Within HSE06 hybrid DFT, zinc-blende boron arsenide is found to have a computed widest gap near the Fermi level of 1.861 eV and a computed gap between filled and empty levels of 1.861 eV. In the lab, it shows a band gap of 1.82 eV (cubic (zinc blende), single crystal, 300 K, UV-visible absorption). Within HSE06 hybrid DFT, a neutral missing thallium atom in BrClRbTl (space group P4/mmm) (32 atoms per supercell) is found to have a computed widest gap near the Fermi level of 3.735 eV and a computed gap between filled and empty levels of 0.000 eV. Within HSE06 hybrid DFT, a ruthenium dopant on a tantalum site in strontium yttrium tantalate (space group P2_1/c) (site fraction 1/4) is found to have a computed widest gap near the Fermi level of 2.995 eV, a computed gap between filled and empty levels of 2.995 eV and a net spin moment of the cell of 3 μB. When undoped Sr2YTaO6 (P21/c) is measured, the optical gap is 4.7 eV (at room temperature, from the onset of optical absorption). Within r2SCAN+rVV10, an iron dopant on a molybdenum site in wolframite-type magnesium molybdate (space group P2/c) (site fraction 1/4) is found to have a computed widest gap near the Fermi level of 1.123 eV and a computed gap between filled and empty levels of 0.018 eV. Measurements on undoped MgMoO4 (C2/m) find a band gap of 4.97 eV (single crystal, optical absorption edge).